Calculated properties

compound & space group & case & theory & remark & result & experimental value \\
\hline
CaRu2GeP & Fmm2 & - & DFT (LDA) & - & density of states within about 0.4 eV of the Fermi level 0.458 states/eV per atom & - \\
ScPtP & P$\bar{6}$m2 & - & mBEEF & - & volume 16.8 Å³ per atom & - \\
Zr$_{2}$Te$_{3}$SeCl$_{4}$ & Cm & +1.5% [100]/[010] shear strain & PET-MAD-S 1.6 (machine-learned potential) & without LO-TO splitting & highest zone-center phonon frequency 273 cm⁻¹ & - \\
MgPbGeO$_{4}$ & Pmc2$_{1}$ & - & DFT-r2SCAN & - & volume 12.9 Å³ per atom & - \\
IrGaS & Pmn2$_{1}$ & - & GAM & - & bulk modulus 81 GPa & - \\
BaPdBi$_{2}$ & Cmcm & - & optB88-vdW & doubtful: it includes the strain energy of another functional's geometry & formation energy -0.56 eV per atom & - \\
ZnIn$_{2}$SiO$_{6}$ & R3 & - & MACE-MPA-0+D3(BJ) (machine-learned potential) & - & formation energy -2.04 eV per atom & - \\
MnW3B8 & Fmmm & - & DFT-r2SCAN & not the ground state; doubtful: the cell and its end members may not have kept one structure & energy of mixing from MnB2 and WB2 in the P6/mmm structure -41.93 meV/atom & - \\
MgCaNi$_{2}$P$_{2}$ & P$\bar{3}$m1 & - & DFT-PBEsol & - & elastic constant C33 125.4 GPa; elastic constant C44 53.61 GPa; Drude plasma energy (mean over directions) 4.582 eV; Drude plasma energy (in the basal plane) 4.948 eV; Drude plasma energy (along c) 3.745 eV; resistivity times mean free path, ρλ (mean over directions) 12.73 10⁻¹⁶ Ω m² & - \\
Pb$_{2}$Cd$_{2}$SSe$_{3}$ & R3m & - & DFT-PBEsol & - & mean electron effective mass 0.18 electron masses & - \\
Ti3Zn2Ge & P4/mmm & - & PET-OMat-S (machine-learned potential) & - & formation energy -0.28 eV per atom & - \\
Mg3Cu3In & R-3m & - & DFT-PBEsol & - & volume 17.3 Å³ per atom & - \\
CsRb2KH4 & Cmmm & - & DFT-r2SCAN & - & theoretical band gap 2.91 eV & - \\
Ru$_{3}$Pt$_{2}$Ni & P4/mmm & ε$_{biax}$ = -0.75% in the (100) plane & DFT-PBEsol & - & lowest optical phonon at the zone centre (negative if imaginary) 91.43 cm⁻¹ & - \\
Na2Li2TiO4 & C2/m & on the lattice of Na2Li2HfO4 & DFT-HSE06 & - & theoretical smallest direct gap 4.284 eV & - \\
tetragonal perovskite SrZrO$_{3}$ & - & - & DFT (LDA) & doubtful: it includes the strain energy of another functional's geometry & formation energy -3.70 eV per atom & SrZrO3 (Pnma): formation enthalpy = -1767.3 kJ/mol, or -3.6634 eV/atom (298 K) \\
YMnIr$_{2}$Al & I$\bar{4}$m2 & - & MACE-MPA-0 (machine-learned potential) & not the ground state & shear modulus (Hill average) 37.48 GPa; Young's modulus (Hill average) 102.3 GPa; elastic constant C11 167.0 GPa; elastic constant C12 92.80 GPa; elastic constant C13 111.0 GPa; elastic constant C33 176.5 GPa & - \\
A15 V$_{3}$As & - & - & PBEsol+DMFT & - & largest lasting moment of a d shell in the paramagnet 0.138 μB; largest instantaneous moment of a d shell 1.856 μB; mass enhancement of the quasiparticles 1.257 & - \\
In$_{5}$P$_{2}$As$_{3}$ & Cm & under 1.5 GPa pressure & DFT-r2SCAN & - & theoretical band gap 0.55 eV & In5P2As3 (alloy, F-43m): band gap = 0.79 eV (film, 77 K, photoluminescence) \\
white tin (Sn) & - & (110) plane strained biaxially by +2%, remaining dimensions unchanged & DFT-HSE06 & - & theoretical band gap 0.00 eV & unstrained Sn (I41/amd): band gap = 0 eV (a metal, no gap) \\
Ti4AuAsC2 & P-6m2 & - & DFT-r2SCAN & - & density of states within about 0.2 eV of the Fermi level 0.673 states/eV per atom & - \\
WPt3In2 & P4/mmm & - & LAK & - & theoretical band gap 0.00 eV & - \\
MgZrPtAg & F$\bar{4}$3m & - & DFT-r2SCAN & - & density 9.674 g/cm³; mean distance to the nearest neighbour 2.857 Å; lattice constant a 6.599 Å; mean distance from the Pt site to its 8 nearest neighbours 2.857 Å & - \\
Na$_{2}$InLaIBr$_{5}$ & P1 & - & DFT-PBEsol & without LO-TO splitting & highest zone-center phonon frequency 162 cm⁻¹ & - \\
CdAu$_{2}$Sn & Fm$\bar{3}$m & - & mBEEF & - & volume 20.0 Å³ per atom & - \\
CdHgZn2S4 & R3m & - & PBEsol+U & - & mean electron effective mass 0.12 electron masses & - \\
CoCuSn$_{2}$ & P$\bar{3}$m1 & - & DFT (LDA) & - & formation energy -0.11 eV per atom & - \\
Hg$_{2}$AlBiO$_{6}$ & R3 & - & DFT-PBEsol & - & volume 12.9 Å³ per atom & - \\
RuCoAl & Cmcm & - & PBEsol+SOC & - & net magnetic moment 0.68 μB per atom & - \\
BaCoS$_{2}$O$_{8}$ & C2/m & - & MGGAC & - & net magnetic moment 0.25 μB per atom & - \\
hexagonal close-packed Al & - & - & PET-MAD-S 1.6 (machine-learned potential) & - & volume 16.0 Å³ per atom & Al (Fm-3m): volume = 16.41 Å³/atom (diffraction) \\
ScGeSbTe$_{4}$ & R3m & - & MS2 & doubtful: it includes the strain energy of another functional's geometry & formation energy -0.49 eV per atom & - \\